## chalcopyrite magnesium silicon nitride (I4̄2d, no. 122), [110] axis strained uniaxially by +3%
DFT-PBEsol results
lowest ω_opt(Γ) (< 0 if imaginary): 272.1 cm-1
orientation-averaged phonon thermal conductivity at 300 K: 49.16 W/(m K)
lattice contribution to the thermal conductivity normal to the c axis at 300 K: 52.40 W/(m K)
κ_L along the c axis at 300 K: 42.70 W/(m K)
average lattice thermal conductivity of the isotopically pure crystal at 300 K: 51.66 W/(m K)
observed: unstrained MgSiN2 (Pna21): thermal conductivity = 21.9 W/(m K) (ceramic), thermal conductivity = 23 W/(m K) (polycrystal, 300 K)

## orthorhombic Nb₈Sn (Fmmm, no. 69)
SevenNet-l3i5 (machine-learned potential) results
lowest ω_opt(Γ) (< 0 if imaginary): 61.90 cm-1